First-principles data

Q: What does PET-MAD-S 1.6 (machine-learned potential) give for Zr4V4SnGe3 (space group I4mm)?
A: The volume is 18 Å3/atom.

Experiment gives unstrained TaTe4 (P4cc) a volume of 28.89 Å³/atom (diffraction).
Q: What does HISS+SOC give for TaTe4 (space group P4/mcc) (+1.6% uniaxial strain along [001])?
A: The volume is 30 Å3/atom.

Task: estimate the PBEsol result for BaCaZn2Ge2 (space group Imm2).
Answer: volume 24 Å3/atom

Task: estimate the PET-OMAD-S (machine-learned potential) result for HgZn4SeTe4 (space group Cm) ((001)-plane biaxial strain: +1.5%).
Answer: volume 28 Å3/atom

Q: What does PBEsol give for Ge4P5N3 (space group R3)?
A: The volume is 14 Å3/atom.

Task: estimate the BEEF-vdW result for AgMgAsS4 (space group I-4).
Answer: volume 24 Å3/atom

Q: What does PET-OMat-S (machine-learned potential) give for ordered ZnSe0.5Te0.5 (space group R3m)?
A: The volume is 27 Å3/atom.

Task: estimate the r²SCAN+D3(BJ) result for XeF2 (space group I4/mmm) (at 2 GPa).
Answer: volume 19 Å3/atom

Q: What does r2SCAN give for ZnSnO3 (space group R32)?
A: The volume is 11 Å3/atom.

Task: estimate the HSE06 result for Be2Sn2PAs3 (space group C2) (-1.5% biaxial strain in the (001) plane).
Answer: volume 21 Å3/atom

Task: estimate the HSE03 result for Hg3ZnSeTe3 (space group Pm).
Answer: volume 32 Å3/atom

Task: estimate the MACE-MPA-0 (machine-learned potential) result for Ge5SSe3Te (space group R3m).
Answer: volume 24 Å3/atom

When unstrained SnSe (Fm-3m) is measured, the volume is 27.27 Å³/atom (diffraction).
Task: estimate the BEEF-vdW result for NaCl-type SnSe (+2.4% axial strain in the [110] direction).
Answer: volume 29 Å3/atom

Q: What does r2SCAN give for TiTaNb (space group P3m1)?
A: The volume is 18 Å3/atom.

Q: What does r²SCAN+D3(BJ) give for LiScBr4 (space group P2/m)?
A: The volume is 27 Å3/atom.

Task: estimate the PBEsol result for Rb2K3AgO2Te (space group Pmm2).
Answer: volume 31 Å3/atom